Simulation summary

Co2GaSn (P4/mmm), pressure: 6 GPa / LDA (remark: doubtful: the average over energy may be far from the value at the Fermi level itself, and can even change the other way) / D(E) averaged from about 0.2 eV below to about 0.2 eV above E_F: 0.465 states/eV per atom / near-E_F spin polarization: 12.24 %
ordered Cd0.5Hg0.5S (R3m), (0001) plane strained biaxially by -1.2% / r2SCAN / unit cell dimension a: 4.134 angstrom / cell parameter along the c axis: 20.66 angstrom / crystallographic density D_x: 6.144 g/cm^3 / avg. NN distance r_NN: 2.544 angstrom / distance from sulfur to the closest atom in its first coordination shell: 2.538 angstrom / largest S–ligand distance in the first coordination shell: 2.559 angstrom
SiPS3 (Pc) / HSE06 / theoretical band gap: 2.44 eV
T2-W5B2Si / PBEsol / ΔE_f: -0.32 eV per atom
3C-gallium phosphide / AM05 / polycrystalline Poisson's ratio ν (Hill average): 0.233 / H_V (empirical estimate): 8.155 GPa / speed of sound (longitudinal, polycrystalline): 6.162 km/s / shear sound speed (polycrystalline): 3.636 km/s / θ_D from elastic constants: 438.5 K; vs experiment: Poisson's ratio = 0.31 (single crystal), Vickers hardness = 9.4 GPa (50 g load), longitudinal speed of sound = 6.33 km/s, transverse speed of sound = 3.75 km/s, Debye temperature = 446 K (300 K)
ordered MoS1.5Se0.5 (P3m1), (0001) plane strained biaxially by +3% / PET-OMAD-S+D3(BJ) (machine-learned potential) / atomic volume: 17.6 A^3/atom
silver (Fm-3m) / optB88-vdW / incompressibility: 91 GPa; vs experiment: bulk modulus = 100.7 GPa (300 K)
ordered Ba0.5Ca0.5GaBi (P2/m) / PET-MAD-S 1.6 (machine-learned potential) / ΔE_f: -0.67 eV per atom
MgZrTiO5 (Amm2) / r2SCAN / atomic volume: 12.4 A^3/atom
Sc2AlN3 (Cm) / MACE-MPA-0 (machine-learned potential) (remark: without LO-TO splitting) / highest Γ-point phonon frequency: 644 cm-1
Eu6Si5C2 (Pmmn) / PBE+U / atomic volume: 24.6 A^3/atom
ordered GeSe0.5Te0.5 (P4/mmm), pressure: 2 GPa / AM05 / min. optical phonon freq. at Γ (imag. as negative): -95.50 cm-1
InGa5Al2P8 (Cm) / PBE / atomic volume: 21.7 A^3/atom
AlAsS4 (Cmmm) / SevenNet-0 (machine-learned potential) (remark: doubtful: it relaxed to a cell whose proportions differ from the given one's by over 8%) / atomic volume: 20.7 A^3/atom
NiAs-type manganese telluride / MACE-MPA-0 (machine-learned potential) / ΔE_f: -0.14 eV per atom; vs experiment: formation enthalpy = -26.6 kcal/mol (298 K, calorimetry)
WV3P4 (P-3m1) / PET-MAD-S 1.6 (machine-learned potential) / G_VRH: 129.2 GPa / Hill-averaged Young's modulus: 315.2 GPa / elastic stiffness c11: 291.1 GPa / elastic stiffness c12: 92.52 GPa / elastic stiffness c13: 143.6 GPa / elastic stiffness c33: 380.5 GPa
ZrWGeSi3 (Amm2) / PBEsol / D(E) averaged from about 0.2 eV below to about 0.2 eV above E_F: 0.347 states/eV per atom
ordered Ge0.25Si0.75O2 (Immm) / HSE06@PBE / theoretical smallest direct gap: 5.869 eV
ordered YSc0.5In0.5N2 (P2/m) / r2SCAN / average electron effective mass: 0.32 m₀
zinc-blende gallium bismuthide, [110] axis strained uniaxially by +0.5% / PBEsol / D(E) averaged from about 0.2 eV below to about 0.2 eV above E_F: 0.097 states/eV per atom / E(ε) − E(0): 0.101 meV per atom / uniaxial stress (+ tensile, − compressive): 0.266 GPa
MoFe2Al (Fm-3m) / SevenNet-l3i5 (machine-learned potential) / G_VRH: 53.29 GPa / Hill-averaged Young's modulus: 148.5 GPa / elastic stiffness c11: 272.5 GPa / elastic stiffness c12: 212.2 GPa / elastic stiffness c44: 78.02 GPa / polycrystalline Poisson's ratio ν (Hill average): 0.393
potassium hexabromoselenate (Fm-3m), (001) plane strained biaxially by -0.5% / PBE0@PBE / theoretical smallest direct gap: 3.665 eV
MgZnO2 (R-3m), +2.4% shear strain between [11-20] and [1-100] / PBEsol / direction-averaged hole mass m_h (harmonic mean): 1.222 m₀
B1 cadmium oxide / CHGNet 0.3.0 (machine-learned potential) / atomic volume: 13.6 A^3/atom; vs experiment: volume = 12.94 Å³/atom (diffraction)
Ta2Nb2TiN5 (C2/m) / SevenNet-l3i5 (machine-learned potential) / atomic volume: 10.7 A^3/atom
trinickel aluminide (Fm-3m) / EAM (force field) / atomic volume: 12.3 A^3/atom
Al2GaP2As (Imm2) / GFN1-xTB (tight binding) / atomic volume: 21.9 A^3/atom
ordered W0.25Mo0.75 (R-3m), [1-100] axis strained uniaxially by -2.4% / PBE / D(E) averaged from about 0.2 eV below to about 0.2 eV above E_F: 0.583 states/eV per atom / Fermi-surface average of v_F: 7.377 10⁵ m/s / E(ε) − E(0): 9.538 meV per atom / uniaxial stress (+ tensile, − compressive): -7.946 GPa
tetragonal lead titanate, [110] axis strained uniaxially by +3% / PBEsol (remark: doubtful) / cell parameter along the c axis: 4.051 angstrom / mean strain normal to the load axis: -1.619 %; vs experiment: unstrained PbTiO3 (tetragonal perovskite, P4mm): a = 3.902, c = 4.156 Å (single crystal, 298 K, neutron diffraction)
CaCuF4 (I4/mcm), on the lattice of CaFeF4 / PBEsol / avg. NN distance r_NN: 1.982 angstrom / average of the 4 shortest interatomic distances from the Cu site: 1.908 angstrom
Al6Sb5Bi (P-4m2) / PBE / incompressibility: 48 GPa
Th2ZnN3 (Immm) / r2SCAN / crystallographic density D_x: 10.60 g/cm^3 / avg. NN distance r_NN: 2.224 angstrom / unit cell dimension a: 3.494 angstrom / b: 3.818 angstrom / cell parameter along the c axis: 13.42 angstrom / average of the 4 shortest interatomic distances from the Zn site: 2.144 angstrom